{"formula": "ordered InAl0.5Ga0.5O3", "sg": "Cm", "case": "+1.5% biaxial strain in the (100) plane", "xc": "PBEsol", "volume [Å³/atom]": 11.5}
{"formula": "ordered CdSnS1.5Te0.5", "sg": "P3m1", "xc": "r²SCAN", "volume [Å³/atom]": 29.9}
{"formula": "Cs4MnCo3F12", "sg": "C2/m", "xc": "PBE+U", "volume [Å³/atom]": 17.3}
{"formula": "FePtNi6", "sg": "P4/mmm", "case": "+1.5% biaxial strain in the (001) plane", "xc": "PET-OMat-S (machine-learned potential)", "volume [Å³/atom]": 11.7}
{"formula": "TaRu6N7", "sg": "R-3", "xc": "PBEsol", "volume [Å³/atom]": 9.9}
{"formula": "roquesite (copper indium disulfide)", "case": "-2% biaxial strain in the (001) plane", "xc": "PET-MAD-S 1.6 (machine-learned potential)", "volume [Å³/atom]": 20.9, "lab value": "unstrained CuInS2 (I-42d): volume 21.20 Å³/atom (diffraction)"}
{"formula": "ordered Sn2.5Ge0.5C2", "sg": "Imm2", "xc": "PBEsol", "volume [Å³/atom]": 17.9}
{"formula": "Y3Sc4InN8", "sg": "Pm", "case": "at 3 GPa", "xc": "PBE", "volume [Å³/atom]": 12.7}
{"formula": "tellurium(IV) oxide", "sg": "P42/mnm", "xc": "PBEsol", "volume [Å³/atom]": 14.4, "lab value": "volume 14.50 Å³/atom (diffraction)"}
{"formula": "ordered Mg0.5Zn0.5Se", "sg": "Pmc21", "xc": "MACE-MPA-0 (machine-learned potential)", "volume [Å³/atom]": 25.5}
{"formula": "ordered BaZr0.5Ti0.5O3", "sg": "P4/mmm", "xc": "r²SCAN", "volume [Å³/atom]": 13.8}
{"formula": "CdTeO4", "sg": "F-43m", "case": "at 1.5 GPa", "xc": "r²SCAN+rVV10", "volume [Å³/atom]": 30.3}
{"formula": "pyrite-type titanium(IV) oxide", "xc": "RPBE", "volume [Å³/atom]": 10.0, "lab value": "TiO2 (P42/mnm): volume 10.39 Å³/atom (300 K, diffraction)"}
{"formula": "thallium lead triiodide", "sg": "Pm-3m", "case": "at 2 GPa", "xc": "PBE", "volume [Å³/atom]": 45.6, "lab value": "TlPbI3 (Cmcm) at ambient pressure: volume 40.81 Å³/atom (diffraction)"}
{"formula": "B2 RuAl", "sg": "Pm-3m", "xc": "LDA", "volume [Å³/atom]": 12.9, "lab value": "volume 13.39 Å³/atom (diffraction)"}
{"formula": "AuPd", "sg": "P63/mmc", "xc": "PBEsol", "volume [Å³/atom]": 18.6}